First-principles data

Q: What does PBE0@PBE give for rutile tin dioxide?
A: The theoretical smallest valence-to-conduction band gap at the same k-point is 3.692 eV.
In experiments on it, the band gap is 3.7 eV (rutile, 0 K).

Task: estimate the HSEsol result for germanium telluride (Fm-3m, cubic) (in the unit cell of MnTe).
Answer: theoretical band gap 0.00 eV
Experimentally, unstrained GeTe (distorted rock salt, R3m) has a band gap of 0.6 eV.